{"formula": "L12 Al₃Sc", "case": "P = 10 GPa", "xc": "DFT (PBEsol)", "density of electronic states g(E) within roughly 0.2 eV on either side of the Fermi level [states/eV per atom]": 0.278, "mean carrier speed at the Fermi energy [10⁵ m/s]": 8.291, "shear modulus (VRH average) [GPa]": 96.73, "polycrystalline Young's modulus (Hill) [GPa]": 232.6, "C11 [GPa]": 245.8, "C12 [GPa]": 72.58, "experiment": "Al3Sc (Pm-3m) at ambient pressure: shear modulus = 68.4 GPa (polycrystal, ultrasonic pulse echo), Young's modulus = 166 GPa (295 K)"}
{"formula": "w-AlN", "case": "uniaxially strained by +2% along [112̄0]", "xc": "MEAM (force field)", "atomic volume [Å³ per atom]": 10.5, "experiment": "unstrained AlN (P63mc): volume = 10.43 Å³/atom (diffraction)"}
{"formula": "half-Heusler BiNiY", "xc": "DFT (PBEsol)", "a-axis lattice constant [Å]": 6.390, "density [g cm⁻³]": 9.078, "average nearest-neighbor distance [Å]": 2.767, "experiment": "a = 6.41 Å (half-Heusler (MgAgAs type), single crystal, X-ray diffraction)"}
{"formula": "CaCN2", "sg": "R-3m", "xc": "DFT (PBEsol)", "electron band mass [m0]": 0.60}
{"formula": "marcasite-type FeP₂", "sg": "Pnnm, orthorhombic", "xc": "PET-OMAD-S (machine-learned potential)", "average lattice thermal conductivity at 300 K [W/m-K]": 67.88, "mean phonon thermal conductivity κph at 300 K, excluding phonon-isotope scattering [W/m-K]": 69.44}
{"formula": "rhombohedral NaNCO", "sg": "R3m, rhombohedral", "case": "P = 4 GPa", "xc": "DFT (r2SCAN)", "atomic volume [Å³ per atom]": 12.4, "experiment": "NaNCO (R3m) at ambient pressure: volume = 13.93 Å³/atom (diffraction)"}
{"formula": "wurtzite ZnO", "case": "uniaxially strained by +1% along [0001]", "xc": "DFT (PBEsol)", "total energy per atom referenced to zero strain [meV atom⁻¹]": 0.486, "σ (uniaxial, tension positive) [GPa]": 1.418}
{"formula": "scheelite-type ZrSiO₄", "xc": "PET-OMAD-S (machine-learned potential)", "bulk modulus B0 [GPa]": 235, "experiment": "ZrSiO4 (zircon, I41/amd): bulk modulus = 227 GPa (single crystal, 298 K, assumed K' of 6.5; data considered anomalous, high-pressure X-ray diffraction)"}
{"formula": "B2 NiAl", "sg": "Pm-3m", "xc": "DFT (PBEsol)", "a-axis lattice constant [Å]": 2.863, "density [g cm⁻³]": 6.065, "average nearest-neighbor distance [Å]": 2.479, "average distance from Ni to its 8 nearest neighbors [Å]": 2.479, "experiment": "a = 2.881 Å (B2), density = 5.86 g/cm³"}
{"formula": "rhombohedral TlY", "sg": "R3̄m, rhombohedral", "xc": "DFT (PBEsol)", "a-axis lattice constant [Å]": 5.278, "lattice parameter c [Å]": 6.469, "density [g cm⁻³]": 9.362, "average nearest-neighbor distance [Å]": 3.232, "average distance from Tl to its 8 nearest neighbors [Å]": 3.233}
{"formula": "NaYS2", "sg": "R-3m", "xc": "WC", "C33 [GPa]": 67.86, "C44 [GPa]": 26.23, "Poisson's ratio (Voigt–Reuss–Hill average)": 0.228, "aggregate compressional wave velocity VP [km s⁻¹]": 5.257, "polycrystalline transverse sound velocity [km s⁻¹]": 3.122, "Debye characteristic temperature from elastic data [K]": 365.7}
{"formula": "CuAu-ordered Ga₀.₅Al₀.₅N", "xc": "r2SCAN+rVV10", "atomic volume [Å³ per atom]": 10.9}
{"formula": "B1 BaSe", "case": "P = 2 GPa", "xc": "revPBE", "computed band-gap energy [eV]": 1.93, "experiment": "BaSe (Fm-3m) at ambient pressure: band gap = 3.7 eV"}
{"formula": "hexagonal InHgO₂", "sg": "P6₃/mmc, hexagonal", "xc": "DFT (r2SCAN)", "density [g cm⁻³]": 9.012, "average nearest-neighbor distance [Å]": 2.223, "a-axis lattice constant [Å]": 3.292, "lattice parameter c [Å]": 13.64, "average Hg-site bond length (2 nearest neighbors) [Å]": 2.324}
{"formula": "wurtzite BP", "xc": "rSCAN", "direction-averaged hole mass mh (harmonic mean) [m0]": 0.341}
{"formula": "tetragonal ordered SnTe₀.₅Se₀.₅", "sg": "P4/mmm, tetragonal", "xc": "hybrid DFT (HSE06)", "remark": "doubtful: it includes the strain energy of another functional's geometry", "alloy formation enthalpy from the Fm3̄m parent compounds SnTe and SnSe [meV atom⁻¹]": 14.90}
{"formula": "cubic MgCaK₂F₆", "sg": "Fm3̄m, cubic", "xc": "DFT (PBEsol)", "shear modulus (VRH average) [GPa]": 32.71, "polycrystalline Young's modulus (Hill) [GPa]": 83.66, "maximum phonon frequency at Γ (simulation cell) [cm^-1]": 501.2, "Poisson's ratio (Voigt–Reuss–Hill average)": 0.279, "aggregate compressional wave velocity VP [km s⁻¹]": 6.066, "polycrystalline transverse sound velocity [km s⁻¹]": 3.358}
{"formula": "HgZn2S3", "sg": "I-4m2", "xc": "PET-OMat-S (machine-learned potential)", "shear modulus (VRH average) [GPa]": 26.21, "polycrystalline Young's modulus (Hill) [GPa]": 68.74, "C11 [GPa]": 101.1, "C12 [GPa]": 28.55, "C13 [GPa]": 50.80, "C33 [GPa]": 85.28}
{"formula": "rhombohedral MgY", "sg": "R3̄m, rhombohedral", "xc": "PET-OMAD-S (machine-learned potential)", "Poisson's ratio (Voigt–Reuss–Hill average)": 0.276, "aggregate compressional wave velocity VP [km s⁻¹]": 4.423, "polycrystalline transverse sound velocity [km s⁻¹]": 2.460, "Debye characteristic temperature from elastic data [K]": 273.4}
{"formula": "half-Heusler CoTiSb", "case": "P = 8 GPa", "xc": "AM05", "remark": "doubtful: the differences between the cells may be largely numerical noise or rounding; without LO-TO splitting", "highest-frequency Γ mode without LO–TO splitting [cm^-1]": 302, "experiment": "CoTiSb (half-Heusler, F-43m) at ambient pressure: highest zone-centre phonon = 264 cm⁻¹ (300 K, Raman spectroscopy)"}
{"formula": "Nb₂CIn MAX phase", "xc": "DFT (r2SCAN)", "density of electronic states g(E) within roughly 0.2 eV on either side of the Fermi level [states/eV per atom]": 0.427}
{"formula": "zinc-blende SiC", "xc": "DFT (PBE)", "electron band mass [m0]": 0.29, "experiment": "electron mass = 0.31 m_e (zincblende)"}
{"formula": "tetragonal RuNbN", "sg": "P4/nmm, tetragonal", "xc": "DFT (PBEsol)", "atomic volume [Å³ per atom]": 11.8}
{"formula": "rock-salt SrTe", "sg": "Fm-3m", "case": "+2.4% biaxial strain in the (110) plane", "xc": "DFT (PBE)", "computed band-gap energy [eV]": 1.73, "experiment": "unstrained SrTe (Fm-3m): smallest direct gap = 3.6 eV (optical spectroscopy)"}
{"formula": "trigonal NbTaSi", "sg": "P3m1, trigonal", "xc": "DFT (PBE)", "atomic volume [Å³ per atom]": 17.8}
{"formula": "tetragonal PbTiO3", "sg": "P4mm", "case": "-2% biaxial strain in the (001) plane", "xc": "DFT (PBEsol)", "remark": "doubtful", "lattice parameter c [Å]": 4.554, "minimum first-shell distance around O [Å]": 1.751, "experiment": "unstrained PbTiO3 (tetragonal perovskite, P4mm): a = 3.899, c = 4.153 Å (298 K)"}
{"formula": "cubic Hf", "sg": "Fm3̄m, cubic", "xc": "PET-MAD-S 1.6 (machine-learned potential)", "atomic volume [Å³ per atom]": 22.5, "experiment": "Hf (P63/mmc): volume = 22.38 Å³/atom (diffraction)"}
{"formula": "hexagonal ZnS", "xc": "Stillinger-Weber (force field)", "energy difference ΔE with respect to the zincblende phase [meV atom⁻¹]": 0.00}
{"formula": "LiGaSi", "sg": "F-43m", "case": "on the lattice of LiAlSi", "xc": "MS2", "computed Eg (direct) [eV]": 1.683}
{"formula": "SiSn", "sg": "Imm2", "xc": "DFT (PBEsol)", "bulk modulus B0 [GPa]": 56}
{"formula": "half-Heusler NiTiGe", "sg": "F4̄3m, cubic", "xc": "rSCAN", "heat of formation [eV atom⁻¹]": -0.75}
{"formula": "β-brass (ZnCu)", "xc": "RPBE", "atomic volume [Å³ per atom]": 13.6, "experiment": "volume = 12.77 Å³/atom (diffraction)"}